DFT results

TPSS run on As1 Nb1 [P63/mmc, no. 194] finished: average volume per atom = 17.6 A^3/atom; vs observed: As1 Nb1 (I41md): volume = 17.39 Å³/atom (diffraction)
PET-MAD-S 1.6+D3(BJ) (machine-learned potential) run on 2H-WSe2, -1.5% biaxial strain parallel to (0001) finished: average volume per atom = 20.3 A^3/atom; vs observed: unstrained WSe2 (P63/mmc): volume = 20.26 Å³/atom (diffraction)
PBE run on Al2 Nb1 Ni1 [Fm-3m, no. 225] finished: average volume per atom = 14.6 A^3/atom
MACE-MPA-0 (machine-learned potential) run on O6 Pd1 Sc2 Sn1 [P-6m2, no. 187] finished: average volume per atom = 12.8 A^3/atom
PBE run on Cu1 Ga1 O1 Te1 [P3m1, no. 156] finished: average volume per atom = 19.6 A^3/atom
PET-MAD-S 1.6 (machine-learned potential) run on Br3 Cs2 F3 Tl2 [R3m, no. 160] finished: average volume per atom = 29.9 A^3/atom
PBEsol run on Cl1 Li1 O3 [P21/m, no. 11] finished: average volume per atom = 13.2 A^3/atom
PBEsol run on F1 Mn1 Sb1 Sr1 [P4/nmm, no. 129], -0.75% biaxial strain parallel to (001) finished: average volume per atom = 20.6 A^3/atom